crystal	symmetry	system	theory	calculated direct band gap [eV]	measured
orthorhombic B6N5P	Amm2	-	PBE+D3(BJ)	0.982	-
rhombohedral Ga5P3As2	R3m	ε_[0001] = +0.5%, uniaxial	GGA-PBEsol	1.002	GaP0.6As0.4 (alloy, F-43m): smallest direct gap = 2.16 eV (polycrystal, 1e+17 carriers per cm³, 300 K, electroreflectance)
rhombohedral MgZnHf2O6	R3	-	GW (G0W0 from PBE)	5.625	-
orthorhombic Pb2SnTiO6	Pmm2	-	HSE06 hybrid DFT	3.096	-
tetragonal Cd2SSe	P4/mmm	+1.6% uniaxial deformation along [001], cell otherwise fixed	HSEsol	1.401	-
2H-WSe2	-	-	LDA (VWN)	1.506	smallest direct gap = 1.62 eV (300 K, piezoreflectance)
trigonal CdHgZnS3	P3m1	ε_biax = -3.6% in the (0001) plane, all other strains zero	PBE0	2.121	-
orthorhombic CdHg2Zn2S5	Imm2	-1.5% (010) biaxial strain	r2SCAN meta-GGA	0.978	-
tetragonal CsNaF2	P4/mmm	-	HSE06@PBE	6.071	-
zircon-type ZrSiO4	-	ε_[001] = +0.75%, uniaxial	PBE0@PBE	7.984	-
trigonal Sc2AlN3	P-3m1	-	HSE06 hybrid DFT	3.082	-
InGaSe2	-	nanosheet	GGA-PBE	1.450	-
monoclinic In2Ge2O7	-	-	r2SCAN meta-GGA	2.706	band gap = 4.43 eV
monoclinic GeSn2N4	Pm	at p = 6 GPa	GGA-PBEsol	0.609	-
hexagonal KLiS2	P63/mmc	-	GW (G0W0 from PBE)	2.695	-
monoclinic Be5ZnO6	Cm	+1% (001) biaxial strain	GGA-PBE	4.014	-
monoclinic BaGa2As2	P21/c	-	HSE03	1.755	-
tetragonal HfZrO4	P-4m2	ε_[001] = -1%, uniaxial	GW (G0W0 from LDA)	6.121	-
trigonal Al3P2As	P3m1	-	HSE06@PBE	3.227	-
Cu4AlGa3O8	P-3m1	-	PBE+U	2.608	-
monoclinic CdSn3O4	Cm	-	MS2	0.875	-
monoclinic GeSi5N8	Pm	ε_[100] = +2%, uniaxial	HSE06@PBE	5.538	-
pre-perovskite PbTiO3	I4/m	+3.6% biaxial strain in the (001) plane	GLLB-SC	4.008	-
zinc-blende SiGe	-	-	GFN1-xTB (tight binding)	1.857	-